hybrid DFT (HSE06) run on BaSrZnWO6 in F-43m, cubic finished: theoretical smallest direct gap = 4.58 eV; vs experiment: BaSrZnWO6 (Fm-3m): band gap 3.5 eV (powder, 295 K, diffuse reflectance)